crystal, symmetry, method, remark, bulk modulus B [GPa], measured
silver dithionate (AgSO₃), "P2₁/m, #11", HSEsol, -, 63, -
InGa₂AlSb₄, "Cm, #8", PET-OMAD-S (machine-learned potential), -, 48, -
Ni₂SnGe₃, "Pn-3m, #224", hybrid DFT (HSE06), -, 115, -
MgLa₂Hg₃, "P4/mmm, #123", hybrid DFT (HSE06), doubtful: it relaxed to a cell whose proportions differ from the given one's by over 8%, 41, -
ZrTaNb2, Fm-3m, PET-OMAD-S (machine-learned potential), -, 133, -
KRbAg₂O₄, "Amm2, #38", DFT (PBEsol), -, 31, -
Rh₇Ga, "Fm-3m, #225", DFT (PBEsol), -, 274, -
Sc₂ZrZnN, "P4/mmm, #123", DFT (PBEsol), -, 128, -
CaPdGa₆, "P4/mmm, #123", MACE-MPA-0 (machine-learned potential), -, 58, -
ZnCd₂Al₃Bi₃Se₃, "Cm, #8", SevenNet-0 (machine-learned potential), -, 39, -
Ga₄PAsSb₂, "P3m1, #156", PET-OMat-S (machine-learned potential), -, 52, -
SrMg2O3, Immm, DFT (PBEsol), -, 120, -
YNiLiSi₂, "I-4m2, #119", DFT (PBEsol), -, 108, -
Mg3BN3, P4/mmm, DFT (PBEsol), -, 121, -
CaSnTe2, P4/mmm, DFT (PBEsol), -, 44, -
AlB2-type scandium diboride, "P6/mmm, #191", DFT (PBEsol), -, 201, "bulk modulus 196 GPa (powder, high-pressure X-ray diffraction)"
HfRhCuSi2, I-4m2, DFT (PBEsol), -, 186, -
KBaHgBi, F-43m, DFT (PBEsol), -, 24, -
W2SiP, P4mm, DFT (PBEsol), -, 255, -
HfTi2N2, Immm, hybrid DFT (HSE06), -, 218, -
InAlS₂, "P-1, #2", DFT (PBEsol), -, 24, -
CuAsSe, "P-3m1, #164", PET-OMat-S (machine-learned potential), -, 64, -
Li₂PdAl, "F-43m, #216", PET-OMAD-S (machine-learned potential), -, 71, -
InGa₄Al₂Sb₇, "R3m, #160", PET-OMat-S (machine-learned potential), -, 43, -
Ge2BiNbO6, R3, rVV10, -, 44, -
Cs₃KPb₄O₆, "R3, #146", MACE-MPA-0 (machine-learned potential), -, 19, -
YInS₂, "R-3m, #166", PET-OMAD-S (machine-learned potential), -, 48, -
Na₃LiSe₂, "P-4m2, #115", DFT (PBEsol), -, 27, -
beryllium oxide (BeO), "P4₂/mnm, #136", DFT (PBEsol), -, 204, "BeO (P63mc): bulk modulus 220.1 GPa (298 K, isothermal)"
Cu3Sc2AlO6, C2/m, DFT (PBEsol), -, 157, -
HfTaSi, "Ima2, #46", PET-OMat-S (machine-learned potential), -, 170, -
V2H, C222, PET-OMAD-S (machine-learned potential), -, 185, "VH0.5 (alloy): bulk modulus 193.5 GPa (298 K, DAC XRD compression)"